Experiment gives CoGe (P213) a band gap of 0 eV (metallic, no gap). At the DFT-LDA level, CoGe (space group F-43m) shows a calculated band gap of 0.00 eV. In the lab, unstrained C (diamond, Fd-3m) shows a band gap of 5.5 eV (298 K). According to r²SCAN, C (space group Fd-3m) (+4.5% uniaxial strain along [001], other dimensions held) has a calculated band gap of 3.65 eV. Experiment gives unstrained ScPb2NbO6 (alloy, Pm-3m) a band gap of 3.2 eV (optical absorption edge). According to HSEsol, ScPb2NbO6 (space group Amm2) (-1.5% biaxial strain in the (001) plane) has a calculated band gap of 3.78 eV. When unstrained BaTiO3 (tetragonal perovskite) is measured, the band gap is 3.2 eV (approximate value). According to PBE0, rhombohedral BaTiO3 (space group R3m) (+3% biaxial strain in the (0001) plane, other dimensions held) has a calculated band gap of 4.78 eV. Measurements on CdSnO3 (Pnma) find a band gap of 3.0 eV (powder). At the HSE06@PBE level, CdSnO$_{3}$ (space group R32, No. 155) shows a calculated band gap of 1.84 eV. At the PBE+D3(BJ) level, rock-salt LaP (space group Fm-3m) (+3% biaxial strain in the (001) plane) shows a calculated band gap of 0.00 eV. According to HSE, SnSi$_{4}$C$_{5}$ (space group I$\bar{4}$m2, No. 119) (+1.8% [100]/[001] shear strain) has a calculated band gap of 1.92 eV. According to GGA-PBEsol, WMo2N3 (space group P63/mmc) (-2.4% biaxial strain in the (0001) plane) has a calculated band gap of 0.00 eV.